magnesium indium selenide (MgIn2Se4) [I-42m, No. 121] was studied in DD-r2SCANH, where its calculated minimum direct band gap equals 2.436 eV.
A15 SnV3 (+1% biaxial strain in the (001) plane) was studied in DFT-HSE06, where its calculated energy gap equals 0.00 eV. When unstrained SnV3 (Pm-3n) is measured, the band gap is 0 eV (a metal, no gap).
InAuI2 [C2/m] was studied in DFT-r2SCAN, where its volume equals 40.3 A^3/atom.
ordered YNi2SiAs0.5P0.5 [Amm2, No. 38] was studied in r2SCAN+rVV10, where its calculated energy gap equals 0.00 eV.
Zn2NiRh [Fm-3m, No. 225] was studied in mBEEF, where its formation enthalpy equals -0.34 eV/atom.
Within DFT-r2SCAN, BiSb5WO12 [P1, No. 1] is found to have a mean nearest-neighbour (NN) distance of antimony for a coordination number of 7 of 2.621 Å.
Within DD-RSH-CAM, calcium chloride (CaCl2) [P-3m1, No. 164] is found to have a calculated energy gap of 8.72 eV. Experiment gives CaCl2 (Pnnm) a band gap of 10.5 eV (single crystal, XPS and quantum yield).
Within DFT-PBEsol, V3Hf3C2N4 [P3m1, No. 156] is found to have a formation enthalpy of -1.22 eV/atom.